PET-OMat-S (machine-learned potential) run on monoclinic Cd3Au8 (space group No. 12) finished: mean atomic volume = 19 Å^3/atom
vdW-DF-cx run on trigonal InNi2PdSb (space group No. 156) finished: mean atomic volume = 16 Å^3/atom
r²SCAN run on monoclinic Pb2Sr3Ba3SbGe3 (space group No. 5), -2% equibiaxial strain in (010) finished: mean atomic volume = 34 Å^3/atom
PBEsol run on monoclinic YBa5C6 (space group No. 12), +0.75% uniaxial strain parallel to [010] finished: mean atomic volume = 22 Å^3/atom
mBEEF run on UCdO4 (space group R-3m), +3% biaxial strain in the (0001) plane finished: mean atomic volume = 13 Å^3/atom [experimental value: unstrained UCdO4 (Cmmm): volume = 14.09 Å³/atom (diffraction)]
r²SCAN run on A15 Cr3Pt (space group Pm-3n), at 10 GPa finished: mean atomic volume = 12 Å^3/atom [experimental value: Cr3Pt (Pm-3n) at ambient pressure: volume = 13.08 Å³/atom (diffraction)]
r²SCAN run on tetragonal Au2Ag5 (space group No. 139), -2% equibiaxial strain in (100) finished: mean atomic volume = 17 Å^3/atom
PET-OMAD-S (machine-learned potential) run on Ge10SiC (space group Cm) finished: mean atomic volume = 20 Å^3/atom
PET-MAD-S 1.6 (machine-learned potential) run on trigonal Al5Ga3N7Sb (space group No. 156) finished: mean atomic volume = 13 Å^3/atom
PBEsol run on CdPb4Te2Se3 (space group Cm) finished: mean atomic volume = 29 Å^3/atom
PBEsol run on tetragonal Sc5P4S (space group No. 139) finished: mean atomic volume = 18 Å^3/atom
PBEsol run on hexagonal SnIn2C (space group No. 194) finished: mean atomic volume = 20 Å^3/atom
PBEsol run on tetragonal Ni3RuY4 (space group No. 139), ordered, space group I4/mmm, 50% unlike pairs finished: mean atomic volume = 19 Å^3/atom
PBEsol run on cubic SnTiCa2O6 (space group No. 225) finished: mean atomic volume = 12 Å^3/atom
r²SCAN+D3(BJ) run on tetragonal IrBa2O4 (space group No. 139) finished: mean atomic volume = 15 Å^3/atom
PBEsol run on monoclinic CoMnSi2 (space group No. 4) finished: mean atomic volume = 11 Å^3/atom
r²SCAN run on cubic Cd3Nb (space group No. 221) finished: mean atomic volume = 20 Å^3/atom [experimental value: volume = 18.72 Å³/atom (diffraction)]
WC run on tetragonal KLaF4 (space group No. 123) finished: mean atomic volume = 17 Å^3/atom
rev-vdW-DF2 run on monoclinic AlGaInTe3 (space group No. 8) finished: mean atomic volume = 33 Å^3/atom
HSE06 run on tetragonal Ag3Mg2Ba (space group No. 123) finished: mean atomic volume = 23 Å^3/atom
LDA run on monoclinic Pt2SnS2Se4 (space group No. 8) (remark: doubtful: it relaxed to a cell whose proportions differ from the given one's by over 8%) finished: mean atomic volume = 20 Å^3/atom
r²SCAN run on BaSr3O3 (space group Imm2), -0.5% biaxial strain in the (001) plane finished: mean atomic volume = 28 Å^3/atom
HSE06 run on tetragonal ZrSr2O2Se2 (space group No. 139) finished: mean atomic volume = 21 Å^3/atom
r²SCAN run on hexagonal Al3ZnNi2Y3 (space group No. 189) finished: mean atomic volume = 19 Å^3/atom
PET-OMat-S (machine-learned potential) run on Nb2W3Sn (space group Cmmm) finished: mean atomic volume = 18 Å^3/atom
PBE+U run on orthorhombic NiZnLi2F7 (space group No. 46) finished: mean atomic volume = 12 Å^3/atom
PET-MAD-S 1.6 (machine-learned potential) run on hexagonal In3AgAu3Pd2 (space group No. 189), at a pressure of 10 GPa finished: mean atomic volume = 17 Å^3/atom
HSE12s run on rhombohedral Mo2V3Al2 (space group No. 166) finished: mean atomic volume = 14 Å^3/atom
MACE-MPA-0 (machine-learned potential) run on Hf8NiPd (space group P4/mmm), +2% uniaxial strain along [110] finished: mean atomic volume = 20 Å^3/atom
vdW-DF2 run on tetragonal Al5Co4Ta (space group No. 123), +1% equibiaxial strain in (001) finished: mean atomic volume = 13 Å^3/atom
SevenNet-l3i5 (machine-learned potential) run on Gd2HgPtAl8Ge4 (space group C2/m) finished: mean atomic volume = 20 Å^3/atom
LDA run on MgLaAu2Zn2 (space group C2/m) finished: mean atomic volume = 19 Å^3/atom